Calculated properties

V₂SiO₄ [Fd3̄m, No. 227] was studied in r2SCAN, where its cell volume per atom equals 9.9 Å³ per atom.

LaMn2Ni3 [P6/mmm] was studied in r2SCAN, where its cell volume per atom equals 15.6 Å³ per atom.

Within vdW-DF-cx, Sm(OH)S·H₂O [Cm, No. 8] is found to have a cell volume per atom of 12.4 Å³ per atom.

Within r2SCAN, Nb₄O₅ [Cmmm, No. 65] is found to have a cell volume per atom of 12.3 Å³ per atom. In the lab, Nb4O5 (P42/nmc) shows a volume of 11.83 Å³/atom (diffraction).

Within r2SCAN, lanthanum fluoride [P6₃/mmc, No. 194] is found to have a cell volume per atom of 13.8 Å³ per atom. As measured, it has a volume of 13.70 Å³/atom (diffraction).

Within r2SCAN, BaTl₂Se₂ [P3̄m1, No. 164] is found to have a cell volume per atom of 35.9 Å³ per atom.

Within r2SCAN+U, TiSrF₄ [I4₁/amd, No. 141] is found to have a cell volume per atom of 13.7 Å³ per atom.

Within r2SCAN+rVV10, ZnBeCaAs₂ [P3m1, No. 156] is found to have a cell volume per atom of 19.2 Å³ per atom.

Nb₂PdLi₃O₄ [R3̄m, No. 166] was studied in r2SCAN, where its cell volume per atom equals 10.5 Å³ per atom.

Fe₃Hg₂O₂F₇ [C2/m, No. 12] was studied in PBE+U, where its cell volume per atom equals 14.5 Å³ per atom.

Within r2SCAN, BiAuCaBa [P4/nmm, No. 129] is found to have a cell volume per atom of 31.3 Å³ per atom.

Within PBE, huntite-type yttrium chromium borate is found to have a cell volume per atom of 9.9 Å³ per atom.